DFT results

NH4Cl (P-43m) by BEEF-vdW → incompressibility 19 GPa; vs measured: NH4Cl (solid, Pm-3m): bulk modulus = 17 GPa (single crystal, 250 K, single-crystal elastic constants)
hexagonal SnMn3 (P63/mmc) by r²SCAN → incompressibility 69 GPa; vs measured: bulk modulus = 64.5 GPa (hexagonal kagome, antiferromagnetic, single crystal, 300 K, resonant ultrasound spectroscopy)
scheelite hafnium germanate by revPBE → incompressibility 198 GPa; vs measured: bulk modulus = 242 GPa (high-pressure angle-dispersive powder X-ray diffraction)
orthorhombic tin selenide (Pnma), on the r2SCAN+rVV10 structure by AFQMC, under hydrostatic pressure (remark: in a supercell of 16 atoms, carried to the infinite crystal by the RPA) → incompressibility 36 GPa; vs measured: bulk modulus = 31.1 GPa (alpha-SnSe, GeS type, orthorhombic Pnma, synchrotron powder XRD in DAC)